First-principles data

Crystal  Space group  Case  experiment  Theory  Remark  Result
FeHO$_{2}$  P1, #1  Co$_\text{Fe}$ (site 2 of 2), 1 in 16  -  HSE06 hybrid DFT  doubtful: the run may have ended in a false, metastable or unconverged electronic or spin state  calculated widest gap near the Fermi level 1.802 eV; calculated gap between filled and empty levels 1.802 eV; net spin moment of the cell 3 μB
B1 potassium hydride  -  neutral Vac$_\text{H}$, 32-atom cell  -  PBE0@PBE  -  calculated widest gap near the Fermi level 2.813 eV; calculated gap between filled and empty levels 1.753 eV; net spin moment of the cell 1 μB; largest spin moment on one atom 0.010 μB
GeMgNb$_{2}$O$_{8}$  Cm, #8  Mo$_\text{Nb}$ (site 2 of 2), 1 in 8  -  r²SCANh  doubtful  calculated widest gap near the Fermi level 2.260 eV
C$_{8}$Si$_{7}$Sn  C2, #5  neutral Vac$_\text{C}$ (site 4 of 4), 48-atom cell  -  GFN1-xTB (tight binding)  doubtful  calculated widest gap near the Fermi level 0.945 eV
spinel zinc gallium oxide  -  Se$_\text{Zn}$, 12.5% Se  -  HISS+SOC  -  calculated widest gap near the Fermi level 3.299 eV; calculated gap between filled and empty levels 3.299 eV
hexagonal H$_{3}$O$_{3}$Y  P6$_{3}$/m, #176  Sr$_\text{Y}$, 1 in 4  -  HSE06 hybrid DFT  doubtful: a hybrid seldom loses a moment, so this one has probably kept a false state from its start  calculated widest gap near the Fermi level 5.425 eV; calculated gap between filled and empty levels 0.000 eV; net spin moment of the cell 0.000 μB; largest spin moment on one atom 0.000 μB
tin(IV) sulfide (SnS$_{2}$)  I4$_{1}$/amd, #141  Si$_\text{Sn}$, 1 in 8  undoped SnS2 (2H, P-3m1): band gap = 2.2 eV (indirect)  DD-r²SCANH  -  calculated widest gap near the Fermi level 2.181 eV; calculated gap between filled and empty levels 2.181 eV
fergusonite LaNbO4  C2/c  -  band gap = 4.35 eV (monoclinic fergusonite, powder, UV-vis diffuse reflectance)  r²SCAN50  -  calculated widest gap near the Fermi level 8.720 eV; calculated gap between filled and empty levels 8.720 eV
copper(II) metasilicate (CuSiO$_{3}$)  Pmma, #51  Pt$_\text{Cu}$, 1 in 6  undoped CuSiO3 (dehydrated dioptase, R-3): band gap = 3.52 eV (powder, 300 K, UV-VIS reflectance)  rVV10  not the ground state  calculated widest gap near the Fermi level 1.374 eV; calculated gap between filled and empty levels 0.341 eV
InAlN2  P3m1  -  Al0.5In0.5N (alloy, wurtzite, P63mc): optical gap = 2.56 eV (film, sputtered on sapphire, degenerate n-type 10^20-10^21 cm-3, Burstein-Moss shifted)  GW (G0W0 from r²SCAN)  -  calculated widest gap near the Fermi level 2.009 eV; calculated gap between filled and empty levels 2.009 eV
C2A (Ca$_{2}$Al$_{2}$O$_{5}$)  Fmmm, #69  Ge$_\text{Al}$ (4-fold site), 1 in 8  -  HSE06 hybrid DFT  -  calculated widest gap near the Fermi level 1.928 eV; calculated gap between filled and empty levels 1.554 eV; net spin moment of the cell 1 μB; largest spin moment on one atom 0.175 μB
H$_{5}$PtRb$_{3}$  P4/mbm, #127  neutral Vac$_\text{H}$ (6-fold site), 36-atom cell  -  LC-ωPBE  doubtful  calculated widest gap near the Fermi level 5.025 eV